Crystal; Space group; Case; Theory; Remark; Volume [Å³ per atom]; experiment
KSbTe2; R3m; -; PBE0; -; 35.6; -
CsUF6; R-3; -; HISS; -; 20.8; volume = 19.58 Å³/atom (diffraction)
TaMn4Mo5; P4/mmm; -; DFT-r2SCAN; doubtful; 14.8; -
PtW8; No. 139; -; GAM; -; 16.0; -
SnNiCl6; No. 148; -; optB88-vdW; -; 22.4; -
RhZr8; No. 139; -; BEEF-vdW; -; 21.8; -
AlGaP2Te4Se4; P1; +0.5% uniaxial strain along [100]; DFT-r2SCAN; -; 30.6; -
Ca2LaPt2PdGe3; Amm2; -; DFT-PBEsol; -; 19.7; -
Sn3O; P4/mmm; -; DFT-r2SCAN; -; 22.6; -
In6ZrHf; No. 123; -; DFT-r2SCAN; -; 22.2; -
Ga4In3P6As; No. 160; -; GFN1-xTB (tight binding); -; 23.9; -
Sb2SSe2; No. 160; -; r2SCAN+D3(BJ); -; 26.1; -
modified spinel Mg2SiO4; -; +1.2% equibiaxial strain in (001); PET-OMAD-S (machine-learned potential); -; 9.8; unstrained Mg2SiO4 (Imma): volume = 9.63 Å³/atom (diffraction)
MgS; P3m1; -; MACE-MPA-0 (machine-learned potential); -; 23.2; MgS (Fm-3m): volume = 17.61 Å³/atom (diffraction)
SnBa; No. 166; -; DFT-r2SCAN; -; 42.0; SnBa (Cmcm): volume = 38.53 Å³/atom (diffraction)
In3Ir4Fe; No. 123; +2.4% equibiaxial strain in (001); DFT-PBEsol; -; 15.9; -
V2CAs2; R-3m; -1.5% biaxial strain in the (0001) plane; r2SCAN+D3(BJ); -; 14.3; -
ZnCd4STeSe3; No. 5; +1.6% uniaxial strain parallel to [010]; PET-OMAD-S (machine-learned potential); -; 27.4; -
CaBa2B2Se6; No. 12; -; DFT-HSE06; -; 27.8; -
Fe3Pt2Pd3; P-4m2; -; DFT-r2SCAN; -; 14.2; -
LaSbS; No. 129; -; PET-MAD-S 1.6 (machine-learned potential); -; 26.7; -
Ir7Pt; Fmm2; -3% uniaxial strain along [001]; DFT-PBEsol; -; 14.1; -
SnIn2Cu2Sb; No. 160; -; DFT-PBEsol; -; 21.3; -
beta′-Cu4Ti; -; +3% equibiaxial strain in (001); DFT-r2SCAN; -; 12.5; -